Simulation summary

We ran PBEsol on GaBP$_2$ (space group P$\bar{4}$m2) and found that its computed band gap is 0.22 eV.
When B19 WIr (space group Pmma) (-2.25% equibiaxial strain in (010)) is calculated with PBEsol, the volume is 14.3 Å³ per atom. As measured, unstrained WIr (Pmma) has a volume of 14.78 Å³/atom (diffraction).